First-principles data

Compound; Space group; System; expt.; Method; Result
TaNiCu₂; P4/mmm; lattice parameters set to TaNiAl₂ values; -; HISS; calculated band gap 0.00 eV
MoAuSe₄; P2/m; -; -; SevenNet-0 (machine-learned potential); bulk modulus 36 GPa
LaZnInGa₂; Imm2; -; -; DFT (PBEsol); "density of states within about 0.2 eV of the Fermi level 0.264 states/eV per atom; shear modulus (Hill average) 36.68 GPa; Young's modulus (Hill average) 94.29 GPa; Drude plasma energy (mean over directions) 3.476 eV; resistivity times mean free path, ρλ (mean over directions) 30.20 10⁻¹⁶ Ω m²; Poisson's ratio (Hill average) 0.285"
rock-salt CdS; -; biaxial ε∥ = +0.5%, (110) plane; unstrained CdS (F-43m): volume 24.81 Å³/atom (diffraction); DFT-LDA; volume 19.6 Å³/atom